DFT results

Calculations on Ag substituting for Pd in Pd2Sn3 (#194) (1 out of 12) with PET-MAD-S 1.6 (machine-learned potential) yield a substitution energy E_sub of 1.15 eV.

Calculations on Sn substituting for Ga in Sr2CuGaO3S (P4/nmm) (25% Sn) with r2SCAN meta-GGA (remark: doubtful) yield a cell spin magnetic moment of 0.250 μ_B and a largest on-site spin moment of 0.035 μ_B.

In experiments on Li2S (Fm-3m), the volume is 15.62 Å³/atom (diffraction). With SevenNet-0 (machine-learned potential), we obtain for cubic dilithium sulfide a V/N of 15.6 Å³ per atom.

With HSE06 hybrid DFT, we obtain for the (100) surface plane of HfMoZr (#107) (t_film = 8.4 Å) a calculated bandgap of 0.00 eV.

Calculations on CaI6RbV (#149) with DFT (PBEsol) yield an E_form of -1.23 eV per atom.

With DFT-LDA, we obtain for the (10-10) surface plane of P2RuSc6 (#189) (t_film = 6.2 Å) (remark: doubtful: it includes the strain energy of another functional's geometry) a surface formation energy of 1.35 J/m².

With rVV10, we obtain for an ultrathin sheet of diindium trisulfide (In2S3) (#55) (thickness 1 layer) an ionization potential of 6.57 eV.

With rSCAN, we obtain for Te substituting for As (site 3 of 3) in AlAs3Ga2 (#9) (1 out of 24) (remark: doubtful: it includes the strain energy of another functional's geometry) a substitution energy E_sub of 1.29 eV.

Calculations on lithium aluminum ditelluride (LiAlTe2) (#122) with DFT (PBEsol) yield an E_form of -0.67 eV per atom.

With sX-LDA, we obtain for AsGe3P2 (#12) a calculated minimum direct band gap of 0.971 eV.

With r2SCAN meta-GGA, we obtain for the (100) surface plane of Bi2MgSr2 (#36) (t_film = 9.7 Å) a conduction band minimum below the vacuum level of 3.15 eV.

With HSE06 hybrid DFT, we obtain for the (11-20) surface plane of hexagonal perovskite rubidium cobalt trichloride (#194) (t_film = 10.4 Å) (remark: doubtful: the cell's symmetry or starting geometry may have kept it from a lower structure) an ionization potential of 7.14 eV.

With DFT-LDA, we obtain for S substituting for N (next to 2 Ge) in Y2ZnGeN4 (Pm) (1 in 16) (remark: doubtful: it includes the strain energy of another functional's geometry) a substitution energy E_sub of -1.42 eV.

Calculations on the (010) surface plane of CrGa2Sb2 (#72) (t_film = 11.7 Å) with r2SCAN meta-GGA yield a near-Fermi-level density of states (DOS, window half-width ≈ 0.2 eV) of 0.200 states/eV per atom and a largest on-site spin moment of 2.413 μ_B.

Calculations on Si substituting for W in wolframite-type magnesium wolframate (#13) (1 out of 4) with r2SCAN meta-GGA yield a cell spin magnetic moment of 2 μ_B and a largest on-site spin moment of 0.627 μ_B.

With HSE06 hybrid DFT, we obtain for Au substituting for Ti in Pt8Ti (#139) (x_Au = 20%) a near-Fermi-level density of states (DOS, window half-width ≈ 0.4 eV) of 0.736 states/eV per atom.

Calculations on a sheet of Pt4S5Te3 (Pm) (2 layers) with HSE06+D3(BJ) (remark: doubtful) yield a calculated minimum direct band gap of 0.538 eV.

With DFT-LDA, we obtain for S2SeSn2Te (#6) a near-Fermi-level density of states (DOS, window half-width ≈ 0.4 eV) of 0.187 states/eV per atom.

Calculations on the (100) surface of NiAuSn2 (Pmmn) (7.7 Å film) with HSE06 hybrid DFT (remark: doubtful: it includes the strain energy of another functional's geometry) yield a surface formation energy of 0.71 J/m².

With r2SCAN meta-GGA, we obtain for AsIn2PS4Se4 (#5) a directional harmonic mean hole mass ⟨1/mh*⟩⁻¹ of 0.804 m_0 and a mixing energy relative to InPS2Se2 and InAsS2Se2 in the C2 structure of 0.758 meV/atom.

Calculations on N substituting for S (site 2 of 7) in Nb2Mo2S7Se (Pm) (1 in 14) with rVV10 yield a near-Fermi-level density of states (DOS, window half-width ≈ 0.4 eV) of 0.576 states/eV per atom.

Calculations on neutral antisite Br on the Au sublattice in AuBr3Cs4 (#65) (supercell of 32 atoms) with HSE06 hybrid DFT yield a calculated widest band gap in the vicinity of the Fermi level of 4.064 eV and a calculated energy gap between occupied and unoccupied states of 4.064 eV.

With DFT (PBEsol), we obtain for the (100) surface plane of CHf2N (#129) (t_film = 9.7 Å) a work function Φ of 3.32 eV.

Calculations on Zn substituting for Cu (site 1 of 3) in AgAl6Cu3 (#156) (1 out of 12) with HSE06 hybrid DFT yield a near-Fermi-level density of states (DOS, window half-width ≈ 0.4 eV) of 0.239 states/eV per atom.